Computed values

PbSnBe2As4 (I-4), at 4 GPa; PET-MAD-S 1.6 (machine-learned potential); V/N 21.6 Å³/atom
Sr2IrPtGa4 (Amm2); r²SCAN; V/N 21.6 Å³/atom
AlIrLu (P-62m); TM; V/N 18.0 Å³/atom
α-sodium carbonate, ε_biax = -1% in the (0001) plane; BEEF-vdW; V/N 12.6 Å³/atom; vs lab value: unstrained Na2CO3 (C2/m): volume = 11.39 Å³/atom (110 K, diffraction)
LuY7C3N (R3m), at 1.5 GPa; BEEF-vdW; V/N 21.6 Å³/atom
HgAu2Sc3 (P4/mmm); r²SCAN; V/N 20.0 Å³/atom
neptunium monophosphide (Pm-3m); PET-OMat-S (machine-learned potential); V/N 19.2 Å³/atom
Ni6Sc2B (Fm-3m); HSE12s; V/N 11.7 Å³/atom